First-principles data

Task: estimate the DFT (PBE) result for NbB (Pnma).
Answer: volume 11.5 A^3/atom
Measurements on NbB (Cmcm) find a volume of 11.39 Å³/atom (diffraction).

Q: What does r2SCAN meta-GGA give for LiMnNiSi (P4/nmm)?
A: The volume is 11.7 A^3/atom.

Task: estimate the HSE06 hybrid DFT result for Rb2HgNiCl6 (I4/mmm).
Answer: volume 26.8 A^3/atom

Q: What does PBEsol+DMFT at 600 K with a fixed double counting, paramagnetic give for YFe2AsN (Cmcm) (double counting: fixed, kelvin: 600)?
A: The paramagnetic DMFT band gap is 0.0 eV, the mass renormalisation factor within DMFT is 2.5, the DMFT-calculated electronic heat capacity coefficient per f.u. is 26.3 mJ/(mol K²), the max. long-lived local moment mz (DMFT, PM phase) is 1.3 Bohr magnetons and the highest DMFT-calculated instantaneous local moment along the quantization axis is 2.15 Bohr magnetons.

Task: estimate the DFT (PBEsol) result for LiLaO2 (P2_1/c) (compare: mixture).
Answer: GGA-PBEsol atomic volume 12.80 A^3/atom and PBEsol formation enthalpy ΔHf at 0 K -2.862 eV per atom

Q: What does DFT (PBE) give for Li2AuSb (F-43m)?
A: The volume is 18.0 A^3/atom.
Measurements on it find a volume of 16.71 Å³/atom (diffraction).

Task: estimate the HSE06 hybrid DFT result for ZrNBr (Pmmn).
Answer: theoretical smallest direct band-gap energy Eg,dir 2.86 eV

Q: What does r2SCAN+rVV10 give for KThCl3F2 (Pnma)?
A: The volume is 21.5 A^3/atom.